Computed values

r²SCAN+D4 gives Hg3MoO4 (C2/m) a net magnetic moment of 0.0 μB/atom. r²SCAN+rVV10 predicts that USbTe (P4/nmm) (remark: the magnetic order is undecided) has a net magnetic moment of 0.9 μB/atom. In experiments on it, the saturation moment per atom is 0.6433 μB (2 K, vibrating-sample magnetometry). DFT-r2SCAN gives potassium silver rhodium fluoride (K₂AgRhF₆) (R3, no. 146) a net magnetic moment of 0.0 μB/atom. r²SCAN+rVV10 predicts that cubic perovskite KPbCl₃ has a net magnetic moment of 0.0 μB/atom.